{"compound": "O3PbSn", "space_group": "No. 38", "method": "MACE-MPA-0 (machine-learned potential)", "volume per atom [Å3/atom]": 14.3, "observed": "O3PbSn (Fd-3m): volume 15.39 Å³/atom (diffraction)"}
{"compound": "Mo4S7Se", "space_group": "No. 8", "method": "GFN1-xTB (tight binding)", "remark": "doubtful: it relaxed to a cell whose proportions differ from the given one's by over 8%", "minimum optical phonon frequency ω_min at the Γ point (imaginary modes negative) [cm^-1]": 20.43}